Benchmark for Sr2CdTeO6 (P21/c)

Band gap: calculated: HSEsol 3.74 eV; QSGW with the vertex 5.01 eV; r²SCAN+rVV10 2.61 eV; an optimally tuned hybrid with spin-orbit coupling 4.36 eV; DD-r²SCANH with spin-orbit coupling 4.77 eV; HSE06 3.53 eV; r2SCAN 2.56 eV | lab: 3.8 eV (powder, diffuse reflectance)